First-principles data

TiGe2O6 in C2
functional: GGA-PBE
volume: 16 Å³ per atom

LiRbF2 in C2/c
functional: GGA-PBEsol
volume: 16 Å³ per atom
experiment: volume 15.92 Å³/atom (diffraction)

HgCaH3 in R3c
functional: PET-MAD-S 1.6 (machine-learned potential)
lowest optical phonon at the zone centre (negative if imaginary): -369.2 cm⁻¹

Ta2SrBa3O9 in P-3m1, -4.5% biaxial strain in the (0001) plane, other dimensions held
functional: DFT-LDA
mean distance to the nearest neighbour: 2.117 Å
shortest distance from O to its first shell of neighbours: 1.877 Å
longest distance from O to its first shell of neighbours: 2.024 Å

stannite SnFeCu2S4, +4.5% uniaxial strain along [110], other dimensions held
functional: RPBE
calculated band gap: 0.0 eV
experiment: unstrained SnFeCu2S4 (I-42m): band gap 1.3 eV

Hg3SSe2 in P-3m1
functional: GGA-PBEsol
volume: 22 Å³ per atom

Ga2FeRu in P4/mmm, at 6 GPa
functional: DFT-LDA
remark: doubtful
net moment: 0.2 μB per atom

Y3GaN4 in Cmmm, on the lattice of Y3InN4
functional: GGA-PBEsol
mean distance to the nearest neighbour: 2.353 Å
mean distance from the Ga site to its 6 nearest neighbours: 2.380 Å

B2 ZnY in Pm-3m, at 6 GPa
functional: PBE+SOC
density of states within about 0.2 eV of the Fermi level: 1.135 states/eV per atom
mean Fermi velocity: 2.848 10⁵ m/s

Li2NiAs2 in Cmcm
functional: GGA-PBE
density: 4.390 g/cm³
mean distance to the nearest neighbour: 2.527 Å
lattice constant a: 5.393 Å
lattice constant b: 12.72 Å
lattice constant c: 4.906 Å
mean distance from the Li site to its first shell of neighbours: 3.075 Å

beta-BiI in C2/m, +4.5% biaxial strain in the (001) plane, other dimensions held
functional: PBE+D3(BJ)
mean distance to the nearest neighbour: 3.117 Å
shortest distance from Bi to its first shell of neighbours: 3.078 Å
longest distance from Bi to its first shell of neighbours: 3.164 Å

TiSe2O6 in P2_1/c, +1.5% biaxial strain in the (100) plane
functional: GGA-PBE
volume: 15 Å³ per atom
experiment: unstrained TiSe2O6 (P21/c): volume 13.75 Å³/atom (diffraction)

W4Se7S in Cm, -1% biaxial strain in the (001) plane
functional: PET-OMAD-S+D3(BJ) (machine-learned potential)
volume: 18 Å³ per atom

SnAu2Eu in Fm-3m, +2.4% biaxial strain in the (110) plane, other dimensions held
functional: GGA-PBEsol
mean Fermi velocity: 3.176 10⁵ m/s
largest spin moment on one atom: 6.629 μB
energy relative to the unstrained cell: 12.67 meV/atom
mean in-plane stress, positive in tension: 3.609 GPa

LiGe2N3 in Cmc21, on the lattice of LiSi2N3
functional: GGA-PBEsol
remark: without LO-TO splitting
top optical phonon: 927 cm⁻¹

Sn5Ge3O8 in Imm2, +2.25% biaxial strain in the (001) plane, other dimensions held
functional: rVV10
mean electron mass: 0.33 electron masses